Calculated properties

C2 Hf4 N3 Ta1 in R-3m, +1.6% biaxial strain in the (0001) plane; PET-OMAD-S (machine-learned potential); volume: 12 Å³ per atom
ordered Ga0.5Al0.5P in R3m; PBE+D3(BJ); volume: 20 Å³ per atom
GeF4 in I4/mmm; LDA (remark: doubtful: it relaxed to a cell whose proportions differ from the given one's by over 8%); volume: 11 Å³ per atom; vs experimental value: GeF4 (I-43m): volume = 16.50 Å³/atom (diffraction)
NbTi2Si6 (niobium titanium silicide) in C222; GGA-PBE; volume: 14 Å³ per atom